Calculated properties

Crystal  Space group  Case  experiment  Functional  Remark  Result
EuCuSF  P4/nmm  +1% uniaxial strain along [001]  -  r²SCAN  -  maximum local spin moment 6.564 μ_B; E<sub>strain</sub> 0.292 meV per atom; uniaxial normal stress (compression negative) 0.735 GPa
gamma-MnO<sub>2</sub>  C2/m, No. 12  -  MnO2 (P42/mnm): ordered moment 2.34 μB (for Mn)  PBEsol+SOC  not the ground state  maximum local spin moment 2.744 μ_B; max. abs. orbital moment on a single atom 0.019 μ_B
Mn<sub>3</sub>FeGe<sub>2</sub>F<sub>12</sub>  C2, No. 5  at the lattice parameters of Mn<sub>3</sub>FeSn<sub>2</sub>F<sub>12</sub>  -  PBE0  -  maximum local spin moment 4.370 μ_B
double perovskite Cs<sub>2</sub>KTbCl<sub>6</sub>  -  -  -  PBEsol+SOC  -  maximum local spin moment 5.721 μ_B; max. abs. orbital moment on a single atom 1.335 μ_B
C<sub>10</sub>H<sub>22</sub>MnN<sub>4</sub>O<sub>16</sub>P<sub>4</sub>  P-1, No. 2  at 2.5 GPa  -  SOGGA  -  maximum local spin moment 4.498 μ_B
Sc2ZrCo3  P4/mmm  -  -  vdW-DF-cx  -  maximum local spin moment 0.377 μ_B
TlCdCrF<sub>6</sub>  P312, No. 149  -  -  rMS-RPBEl  -  maximum local spin moment 2.864 μ_B
K<sub>3</sub>MnO<sub>4</sub>  I-42m, No. 121  -  -  DD-RSH-CAM  -  maximum local spin moment 2.651 μ_B
FeTiO<sub>3</sub>  Pnma, No. 62  at the lattice parameters of CdTiO<sub>3</sub>  unstrained FeTiO3 (R-3): ordered moment 4 μB (for Fe, approximate, neutron diffraction)  HSE06  -  maximum local spin moment 3.695 μ_B
MnS<sub>6</sub>F<sub>2</sub>  C2/m, No. 12  alternating spin-up and spin-down (110) planes  -  HSE06  -  maximum local spin moment 4.244 μ_B
cubic Cs2RuF6  Fm-3m  -  -  LDA  -  maximum local spin moment 1.439 μ_B
LaMnSbO<sub>6</sub>  P312, No. 149  under biaxial strain of -2% in the (0001) plane  -  PBEsol+U  -  maximum local spin moment 2.999 μ_B
Ba<sub>2</sub>UCrO<sub>6</sub>  Fm-3m, No. 225  -  -  M06-SX  doubtful  maximum local spin moment 2.950 μ_B
LiNiO2  C2/c  -  -  MS-PBEl  -  maximum local spin moment 0.831 μ_B
CoCl2  P-3m1  -  CoCl2 (rhombohedral, R-3m): ordered moment 3.1 μB (for Co, neutron diffraction)  r²SCAN+SOC  -  maximum local spin moment 2.623 μ_B; max. abs. orbital moment on a single atom 0.084 μ_B
TiVSn<sub>2</sub>S<sub>8</sub>  P-3m1, No. 164  -  -  HSE06+D3(BJ)  -  maximum local spin moment 1.149 μ_B
C10H10FeN4O10  P-1  at 4.5 GPa  -  HSE06  -  maximum local spin moment 3.593 μ_B
Ba3NiNb2O9  P-3m1  -  ordered moment 1.81 μB (for Ni, 2 K, neutron powder diffraction)  LDA+U  -  maximum local spin moment 1.713 μ_B
LaCrCl<sub>2</sub>F<sub>4</sub>  I4/mmm, No. 139  under biaxial strain of -1% in the (001) plane  -  HSE12s  -  maximum local spin moment 2.893 μ_B
K<sub>3</sub>CeSb<sub>2</sub>S<sub>8</sub>  P2<sub>1</sub>/c, No. 14  -  -  MVS  -  maximum local spin moment 1.087 μ_B
K2NaUI6  Fm-3m  -  -  PBEsol  -  maximum local spin moment 2.771 μ_B
CaCuCl<sub>6</sub>  R-3, No. 148  -  -  PBEsol  -  maximum local spin moment 0.346 μ_B
orthorhombic Ni2CoAgIn2  Amm2  -  -  r²SCAN  -  maximum local spin moment 2.182 μ_B
CmS<sub>2</sub>  P2<sub>1</sub>/m, No. 11  -1.6% strain applied along the [001] axis  -  PBEsol+D4  -  maximum local spin moment 6.484 μ_B; E<sub>strain</sub> 2.290 meV per atom; uniaxial normal stress (compression negative) -2.481 GPa